Task: estimate the PBE+D3(BJ) result for In2SeS (R3m, rhombohedral).
Answer: cell volume per atom 27 Å3/atom

Q: What does PBEsol give for Ga6Al5InAs3Sb9 (Cm, monoclinic)?
A: The cell volume per atom is 28 Å3/atom.

Q: What does PET-MAD-S 1.6+D3(BJ) (machine-learned potential) give for Sc4AlInN6 (Cmmm, orthorhombic)?
A: The cell volume per atom is 11 Å3/atom.

Task: estimate the non-SCC DFTB (tight binding) result for β-silicon nitride.
Answer: cell volume per atom 10 Å3/atom
Measurements on Si3N4 (P63/m) find a volume of 10.39 Å³/atom (200 K, diffraction).